cubic perovskite lanthanum aluminate by PBE => calculated band gap 3.55 eV; vs experimental value: LaAlO3 (R-3c): band gap 5.6 eV (single crystal, optical measurement)
NbSiC2 (P63mc, no. 186) by PBEsol => DOS near E_F (about ±0.4 eV) 0.398 states/eV per atom